Within r²SCAN, Ta₂FeCo₅B₂ (space group P4/mbm) is found to have an energy of formation of -0.36 eV per atom.
Within r²SCAN, BeSi4O9 (space group Ccc2) is found to have an energy of formation of -2.98 eV per atom.
Within HSE06, Pt2SeS (space group P-4m2) is found to have an energy of formation of -0.55 eV per atom.
Within r²SCAN, TaSi₂P₄ (space group P6₃/mmc) is found to have an energy of formation of -0.37 eV per atom.
InNbW₃Se₈ (space group P6₃/mmc) was studied in r²SCAN, where its energy of formation equals -0.66 eV per atom.
LiZn₈GaSe₂S₈ (space group P2/m) was studied in r²SCAN+rVV10, where its energy of formation equals -0.95 eV per atom.
Within HSE06, Mg₄VO₅ (space group I4/m) is found to have an energy of formation of -2.73 eV per atom.
1T-ZrS₂ was studied in r²SCAN, where its energy of formation equals -1.79 eV per atom. In experiments on it, the formation enthalpy is -573 kJ/mol (powder, assessed value from the OECD NEA thermochemical review).
Within PBE0, NaTl₁₁Pa₄F₃₂ (space group Amm2) is found to have an energy of formation of -3.02 eV per atom.
Ni(HF2)3 (space group P-1) was studied in r²SCAN+U, where its energy of formation equals -1.68 eV per atom.
SrMnHf₂S₆ (space group C2/m) was studied in r²SCAN, where its energy of formation equals -1.81 eV per atom.
La₂NiSi (space group P2₁/m) was studied in r²SCAN, where its energy of formation equals -0.59 eV per atom.
Within r²SCAN+rVV10, Sc₂(SeO₃)₃ (space group P6₃/m) is found to have an energy of formation of -1.97 eV per atom. In experiments on Sc2(SeO3)3 (amorphous), the formation enthalpy is -660.91 kcal/mol, or -2.0471 eV/atom (298 K, solution calorimetry).
Ti₃Ag₂B₄ (space group P3̄m1) was studied in r²SCAN, where its energy of formation equals -0.71 eV per atom.
Within HSE06, Al₂SeO₆ (space group P4₂/mnm) is found to have an energy of formation of -1.95 eV per atom.
Rb₄Ir₄Pt₄Ge₃SiAs₄ (space group C2) was studied in r²SCAN, where its energy of formation equals -0.51 eV per atom.
IrPt₃Si₂ (space group P4̄m2) was studied in PBEsol, where its energy of formation equals -0.75 eV per atom.
KSc₄As₂Te₃ (space group P6₃/mmc) was studied in r²SCAN, where its energy of formation equals -1.50 eV per atom.
Within r²SCAN, Mn2Si (space group C2/m) is found to have an energy of formation of -0.31 eV per atom.
Within revTPSS, orthorhombic Na₂CrO₄ is found to have an energy of formation of -1.89 eV per atom. Measurements on Na2CrO4 (Cmcm) find a formation enthalpy of -317.6 kcal/mol, or -1.967 eV/atom (298 K).
Within r²SCAN, Ra₂Pa₂O₇ (space group Fd3̄m) is found to have an energy of formation of -3.55 eV per atom.
ScGe (space group P6₃/mmc) was studied in PBEsol, where its energy of formation equals -0.78 eV per atom.
Within HSE06, Sr₃Al₂Hf₂SiO₁₂ (space group I4₁/acd) is found to have an energy of formation of -3.29 eV per atom.
NiPd₂Te₂ (space group Ibam) was studied in r²SCAN, where its energy of formation equals -0.30 eV per atom.